Calculated properties

When substitutional Hf on the Sc site in B2 CoSc (site fraction 1/16) is calculated with B1WC (remark: doubtful: the moment doesn't fit the electron count, so bands are partly filled on this k-mesh), the theoretical gap between filled and empty levels is 0.000 eV, the net spin moment of the cell is 2.5 μB and the largest spin moment on one atom is 1.109 μB.
We ran r²SCAN on substitutional Zn on the In site in InRu2Y3 in P4/mmm (site fraction 1/4) and found that its lattice constant a is 3.462 Å, its lattice constant c is 10.83 Å, its mean distance from the doped site to its 14 nearest neighbours is 3.353 Å and its change in volume per atom is -1.384 %.
When the (110) surface of Pb3Sn2S3Se2 in I4mm (11.8 Å film) is calculated with SCAN (remark: doubtful: it includes the strain energy of another functional's geometry), the surface energy is 0.1 J/m2.
Experimentally, NbO4Y (monoclinic fergusonite, C2/c) has a band gap of 4.55 eV (powder, UV-vis diffuse reflectance). We ran TASK on NbO4Y in I41/amd and found that its theoretical band gap is 5.3 eV.
When Al2FeZr6 in P-62m is calculated with TASK, the density of states within about 0.4 eV of the Fermi level is 0.877 states/eV per atom.
We ran PBEsol on Si substituting for C in U2RhC2 in I4/mmm (1 in 10) and found that its substitution energy is 2.0 eV.
We ran HLE17 on the (110) face of AuSbSr2 in Fm-3m (13.7 Å slab) and found that its ionization energy is 3.8 eV.
We ran HSE12s on the (010) face of InTi5 in Cmmm (12.5 Å slab) and found that its work function is 4.0 eV.